We ran WC on the (111) surface of bcc Fe (9.0 Å film) (remark: doubtful: it includes the strain energy of another functional's geometry) and found that its surface energy σ is 3.14 J/m². Experimentally, Fe (bcc, Im-3m) has a mean surface energy of 2.1 J/m².
When NiPt (space group R-3m) is calculated with PBE, the mean atomic volume is 13.6 Å3/atom.
We ran LDA on GeBi2S2Te2 (space group R-3m) and found that its N(E) within ~0.2 eV of EF is 0.067 states/eV per atom.
When a free-standing 2D crystal of SnSiS2TeSe is calculated with PBE (remark: doubtful: the cell and its end members may not have kept one structure), the mixing energy relative to isostructural SnSiS2Se2 and SnSiS2Te2 sheets is -2.925 meV atom⁻¹.
We ran vdW-DF-cx on SnO (space group Pbcm) and found that its theoretical smallest valence-to-conduction band gap at the same k-point is 1.859 eV. Experiment gives SnO (P4/nmm) a smallest direct gap of 2.5 eV.
We ran HSE06@PBE on the (010) surface of SnSiO4 (space group Cmmm) (6.4 Å film) and found that its valence band maximum below the vacuum level is 8.87 eV.
We ran MACE-MPA-0 (machine-learned potential) on the (111) surface of Co3Al (space group Pm-3m) (4.1 Å film) and found that its surface energy σ is 1.94 J/m².
We ran r2SCAN on the (010) surface of TiTaW2 (space group Cmm2) (6.8 Å film) and found that its electron work function is 4.86 eV.
We ran rev-vdW-DF2 on a free-standing 2D crystal of InGaSe2 and found that its conduction band minimum below the vacuum level is 4.59 eV.
When a neutral v_O center (site 1 of 4) in WTi2VO8 (space group Cmm2) (24-atom cell) is calculated with LDA, the N(E) within ~0.4 eV of EF is 0.492 states/eV per atom, the near-EF spin polarization is 24.24 %, the net spin magnetisation per cell is 5.071 μ_B and the largest local magnetic moment (spin contribution) is 1.788 μ_B.
We ran PBE on the (0001) surface of Ru3Ga (space group P63/mmc) (4.3 Å film) (remark: doubtful: it includes the strain energy of another functional's geometry) and found that its surface energy σ is 1.54 J/m².
We ran r2SCAN+rVV10 on the (0001) surface of ScCd3 (space group P63/mmc) (9.6 Å film) (remark: doubtful) and found that its N(E) within ~0.2 eV of EF is 0.603 states/eV per atom.
We ran PET-OMat-S (machine-learned potential) on half-Heusler HfNiSi and found that its mean atomic volume is 16.0 Å3/atom.
We ran LDA on HfZr3N4 (space group Imm2) (remark: doubtful: it includes the strain energy of another functional's geometry) and found that its ΔEf is -2.38 eV/atom.
We ran PBEsol on a neutral V_Ge center in Si2GeO6 (space group C2) (36-atom cell) (remark: doubtful) and found that its largest local magnetic moment (spin contribution) is 0.742 μ_B.
We ran PBE on In2AlP3 (space group P3m1) and found that its theoretical widest gap in the density of states around EF is 1.048 eV and its theoretical E_LUMO − E_HOMO is 1.048 eV.
When HfTi3Si2Ge2 (space group Fmmm) is calculated with LDA, the N(E) within ~0.4 eV of EF is 0.648 states/eV per atom.
We ran PBEsol on the (101) surface of Th2Cu (space group I4/mcm) (11.1 Å film) and found that its theoretical E_gap is 0.00 eV. When bulk Th2Cu (I4/mcm) is measured, the band gap is 0 eV (a metal, no gap).
When the (110) surface of Mg2SSe (space group P4/mmm) (5.3 Å film) is calculated with r2SCAN, the conduction band minimum below the vacuum level is 2.49 eV.
We ran RPBE on a neutral V_Cu center (site 1 of 2) in LiCu3 (space group Fmmm) (under -0.5% of biaxial strain in the (110) plane, 32-atom cell) and found that its N(E) within ~0.4 eV of EF is 0.327 states/eV per atom.
We ran PBEsol+D3(BJ) on covellite CuS (space group P63/mmc) and found that its N(E) within ~0.4 eV of EF is 0.308 states/eV per atom.
When SnSi3C2Ge2 (space group Pm) is calculated with PBE, the N(E) within ~0.4 eV of EF is 0.071 states/eV per atom.
We ran HSEsol on the (100) surface of CaHfO2Te (space group I4mm) (3.8 Å film) and found that its theoretical smallest valence-to-conduction band gap at the same k-point is 2.420 eV.
We ran PBE on Hf substituting for Ti in C54 TiSi2 (space group Fddd) (1 in 12) (remark: doubtful: it includes the strain energy of another functional's geometry) and found that its ΔE_sub is 0.31 eV.
When the (010) surface of HfMoAs4 (space group Cm) (10.1 Å film) is calculated with PBEsol, the mean nearest-neighbour distance is 2.551 Å, the distance between the top and bottom atomic planes of the slab is 8.626 Å and the minimum distance between any two atoms is 2.447 Å.
When the (110) surface of RbCl (space group Pm-3m) (11.0 Å film) is calculated with HSE06@PBE, the conduction band minimum below the vacuum level is 0.95 eV. Experiment gives RbCl (Fm-3m) an electron affinity of 0.5 eV (film, photoelectric yield with synchrotron radiation).
We ran GLLB-SC on Mg6SSe2Te3 (space group Cm) and found that its conduction-band effective mass is 0.26 mₑ.
We ran PBEsol on the (11-20) surface of CuPt-ordered In2AsSb (8.9 Å film) and found that its mean nearest-neighbour distance is 2.675 Å, its distance between the top and bottom atomic planes of the slab is 7.665 Å and its minimum distance between any two atoms is 2.623 Å.
We ran WC on a neutral V_Ge center (site 4 of 4) in SnGe2N4 (space group Pm) (28-atom cell) and found that its net spin magnetisation per cell is 4 μ_B and its largest local magnetic moment (spin contribution) is 0.823 μ_B.
When the (11-20) surface of SnGeSeTe (space group R3m) (8.4 Å film) is calculated with WC, the conduction band minimum below the vacuum level is 4.05 eV.
We ran PBEsol+D3 on the (11-20) surface of BiGaO3 (space group R3c) (8.3 Å film) and found that its conduction band minimum below the vacuum level is 4.11 eV.
When a free-standing 2D crystal of InS (space group C2/m) (1 layer) is calculated with LDA, the theoretical E_gap is 1.87 eV. When bulk InS (orthorhombic, Pnnm) is measured, the band gap is 2.07 eV (4.2 K).